KGeH3 (P21/m) by PET-MAD-S 1.6 (machine-learned potential) -> cell volume per atom 17 A^3/atom
NaLi5H4At2 (C222) by PBEsol -> cell volume per atom 15 A^3/atom
BaMgLi2V2O8 (P-3) by r2SCAN+D3(BJ)-ATM -> cell volume per atom 12 A^3/atom
Zr3Ti5N4 (Imm2) by SG4 -> cell volume per atom 13 A^3/atom
MgPt2In (P4/mmm) by N12-SX -> cell volume per atom 16 A^3/atom
In4B2As3Sb3 (P3m1) by r²SCAN -> cell volume per atom 27 A^3/atom
NiAs-type MgSe (P63/mmc) by LAK -> cell volume per atom 21 A^3/atom
Nb5In (P4/mmm), +1.2% biaxial strain in the (001) plane by HSE06 -> cell volume per atom 19 A^3/atom
NbMoN (P4/nmm), -1% biaxial strain in the (001) plane by vdW-DF3-opt2 -> cell volume per atom 12 A^3/atom
Fr2AgBiBr6 (Fm-3m) by PET-MAD-S 1.6 (machine-learned potential) -> cell volume per atom 36 A^3/atom
Y2Ti2SiGe (Imma) by vdW-DF3-opt1 -> cell volume per atom 20 A^3/atom
hcp Ga (P63/mmc) by AM05 -> cell volume per atom 18 A^3/atom; vs measured: Ga (Cmcm): volume = 18.68 Å³/atom (257 K, diffraction)
TiVW6 (P4/mmm) by PET-MAD-S 1.6 (machine-learned potential) -> cell volume per atom 16 A^3/atom
CaPtGa (P63/mmc) by r²SCAN -> cell volume per atom 21 A^3/atom; vs measured: CaPtGa (Pnma): volume = 20.14 Å³/atom (diffraction)
AgInSn (P2/m) by PET-MAD-S 1.6 (machine-learned potential) -> cell volume per atom 23 A^3/atom
Sr2MnSnO6 (I4/m) by HSE06 -> cell volume per atom 12 A^3/atom